Simulation summary

With HSE06 hybrid DFT, we obtain for hexagonal Hf5TiS6 [P-62m, hexagonal] ((0001) in-plane biaxial strain of +1%) a volume of 16.9 A^3/atom.
With r2SCAN meta-GGA, we obtain for monoclinic AlPO4 (aluminum orthophosphate) [P2_1, monoclinic] ((001)-plane biaxial strain: +2.4%, cell clamped out of plane) (remark: without LO-TO splitting) a maximum zone-center phonon frequency (no LO-TO splitting) of 1265 cm^-1.
Calculations on orthorhombic Ti2AgAl3 [Cmmm, orthorhombic] ((010) in-plane biaxial strain of +1.5%) with DFT (PBEsol) (remark: without LO-TO splitting) yield a maximum zone-center phonon frequency (no LO-TO splitting) of 321 cm^-1.
Calculations on rhombohedral Ca2Ir3As [R-3m, rhombohedral] with HSE06 hybrid DFT yield a formation energy of -0.59 eV atom⁻¹.
Calculations on tetragonal ZnSn4SeTe4 [I4mm, tetragonal] with SG4 yield a formation energy of -0.27 eV atom⁻¹.
Calculations on CaTc2O8 [P-3m1] with DFT-LDA yield a volume of 14.4 A^3/atom.
With WC, we obtain for Rb2V2Br3Cl3 [Pm] (remark: not the ground state; doubtful: it includes the strain energy of another functional's geometry) a formation energy of -1.43 eV atom⁻¹.
With SCAN+rVV10, we obtain for orthorhombic BaSrCa2O4 [Cmmm, orthorhombic] (remark: doubtful) a conduction-band effective mass of 0.56 m_0.
Calculations on orthorhombic K2SiP2 [Ibam, orthorhombic] with vdW-DF-C09 (remark: doubtful: it includes the strain energy of another functional's geometry) yield a formation energy of -0.54 eV atom⁻¹.
Calculations on GeSb3 [R-3m] with MS0 (remark: doubtful: it relaxed to a cell whose proportions differ from the given one's by over 8%) yield a formation energy of 0.09 eV atom⁻¹.
With r2SCAN+D3(BJ), we obtain for scheelite-type scandium orthovanadate [I4_1/a, tetragonal] a volume of 10.3 A^3/atom. Experimentally, ScVO4 (I41/amd) has a volume of 11.72 Å³/atom (diffraction).
With r2SCAN+rVV10, we obtain for HfZrS2Se2 [C2/m] (on the lattice of HfVS2Se2) a lowest zone-center optical phonon frequency (negative if imaginary) of 67.95 cm^-1.
With HSE06 hybrid DFT, we obtain for monoclinic Li3LuAs2 [C2/m, monoclinic] a lattice parameter along the a axis of 7.237 Å, a length of lattice vector b of 4.181 Å, a unit-cell parameter c of 6.678 Å, a crystallographic density Dx of 5.680 g/cc, an average nearest-neighbor distance ⟨dNN⟩ of 2.596 Å and an average nearest-neighbor distance around Lu (CN = 6) of 2.926 Å.
With rev-vdW-DF2, we obtain for tetragonal BaZnSnSi2 [I-4m2, tetragonal] (in the unit cell of BaZnAlSi2) a D(E) averaged from about 0.2 eV below to about 0.2 eV above EF of 0.479 states/eV per atom.
With HSE06 hybrid DFT, we obtain for CaZn3SeTe3 [R3m] (+1.6% biaxial strain in the (0001) plane) a calculated smallest valence-to-conduction band gap at the same k-point of 2.172 eV.
With LAK, we obtain for YSc4AlN6 [Pmmm] a direction-averaged hole mass mh (harmonic mean) of 0.374 m_0.